Simulation summary

At the DFT-PBEsol level, alpha-Si3N4 (P31c) ((10-10) biaxial strain, ε = -1.5%) shows a min. optical phonon freq. at Γ (imag. as negative) of 186.4 cm-1 and a mean electronic dielectric constant ε∞ of 4.312. In experiments on unstrained Si3N4 (P63/m), the electronic permittivity is 4.

At the PET-OMAD-S (machine-learned potential) level, ZrTaGe2 (Pmmm) shows a min. optical phonon freq. at Γ (imag. as negative) of -36.15 cm-1.

According to PET-OMat-S (machine-learned potential), Ti2NbVO8 (Immm) has a min. optical phonon freq. at Γ (imag. as negative) of -85.30 cm-1.

According to SevenNet-l3i5 (machine-learned potential), Sn2SiGe3 (P3m1) has a min. optical phonon freq. at Γ (imag. as negative) of 23.17 cm-1.